Calculated properties

Rh2Zn5 (R-3m) by r²SCAN => magnetization M 0.0 μB/atom
Al5 P3 Se3 (Pmm2) by r2SCAN+rVV10 => bulk modulus B_0 63 GPa
HfTa3N6 (P21/m) by r²SCAN => volume per atom 10 Å³/atom
ScCoGe3 (Cmmm) by r²SCAN => volume per atom 17 Å³/atom
Ti₂AuN MAX phase by r²SCAN => shear modulus 85 GPa, elastic modulus 222 GPa
CaPtSb (Pnma), (100) surface by r2SCAN+rVV10 => work function Φ 2.5 eV
Co1 Os3 (P6̄m2) by PBEsol+DMFT at 600 K with a fixed double counting => magnetic-ion PDOS normalized to the total DOS at the poorer DMFT gap edge (0 when the gap is absent or determined by a wide band) 0.00 %
Mo7 Zr1 (Im3̄m) by r²SCAN => formation energy from the elements 0.0 eV per atom
Ba2 P2 Zn1 (Ibam) by r2SCAN+rVV10 => bulk modulus B_0 47 GPa
L10 MnGa (P4/mmm), (101) surface by r²SCAN => E_surf 1.1 J/m²
copper indium telluride (I4̄2d) by r2SCAN+rVV10 => formation energy from the elements -0.3 eV per atom [observed: formation enthalpy -107.1 kJ/mol]
Ag3AlF6 (C2/m) by r2SCAN+rVV10 => volume per atom 13 Å³/atom
wurtzite boron phosphide by r2SCAN+rVV10 => volume per atom 12 Å³/atom [observed: BP (F-43m): volume 11.68 Å³/atom (diffraction)]
Ga1 Ge1 Nb1 (Cmcm) by r²SCAN => density 8.00 g/cm^3, energy relative to competing phases 13 meV per atom, cohesive energy per atom 4.74 eV per atom, DOS at E_F 0.24 per eV per atom
H4 O6 P2 Sr1 (P1̄) by HSE06+D3 => calculated minimum direct band gap 8.56 eV, density 2.83 g/cm^3, energy relative to competing phases 11 meV per atom
perovskite calcium ruthenium trioxide by r²SCAN => magnetization M 0.4 μB/atom
Ba1 Ca2 Mg1 O8 Si2 (P3̄) by r²SCAN => shear modulus 66 GPa, elastic modulus 166 GPa
K1 Sb2 Se4 (P1̄) by r²SCAN => calculated E_g 1.4 eV
B5 Ca2 Ru3 (C2) by r²SCAN => formation energy from the elements -0.5 eV per atom
ZrTa2C2 (C2/c), (131) surface by r²SCAN => work function Φ 3.7 eV
In1 Te2 Y1 (R3̄m) by HSE => Heyd–Scuseria–Ernzerhof (HSE06) bulk modulus B 31 GPa, modulus of rigidity from HSE06 20 GPa, Young's modulus E from the HSE06 hybrid functional 49 GPa
ThFeAl (Imma) by derived from the RPA on the volume (on r2SCAN's orbitals) => thorium density in the compound from the random-phase approximation 6.51 g/cm^3
Ge1 Lu1 Rh1 (Pnma) by r2SCAN+rVV10 => volume per atom 18 Å³/atom [observed: volume 17.73 Å³/atom (diffraction)]
Fe2SiO4 (Pnma), u: 9.4, double counting: following, bands: pbesol, kelvin: 600 by PBEsol+DMFT at 600 K with U = 9.4 eV, paramagnetic => paramagnetic DMFT band gap 3.82 eV, max. long-lived local moment m_z (DMFT, PM phase) 3.90 Bohr magnetons, maximum DMFT instantaneous local moment √⟨m_z²⟩ 3.91 Bohr magnetons
chalcopyrite silver gallium telluride by HSE06+D3 => formation energy from the elements -0.3 eV per atom [observed: formation enthalpy -140.2 kJ/mol]
Au3 Fe1 (P4/mmm) by PBEsol+DMFT at 600 K with a fixed double counting => magnetic-ion PDOS normalized to the total DOS at the poorer DMFT gap edge (0 when the gap is absent or determined by a wide band) 0.00 %
TiVS3 (P21/m) by r²SCAN => density 3.69 g/cm^3, energy relative to competing phases 52 meV per atom, cohesive energy per atom 5.06 eV per atom, DOS at E_F 0.25 per eV per atom
Ba1 Cd1 S2 (Pnma), spin-restricted by r2SCAN+rVV10 => formation energy from the elements -1.6 eV per atom
Bi1 O3 Y1 (R3c) by HSE => formation energy from the elements -2.4 eV per atom
Au2 Nd2 Pd1 (C2/m), (113̄) surface plane by r²SCAN => work function Φ 3.4 eV
In2 O5 Sn1 (Pnnm) by HSE => calculated minimum direct band gap 2.89 eV
C₂H₆SeSCl₂ (P2₁) by r2SCAN+rVV10 => magnetization M 0.0 μB/atom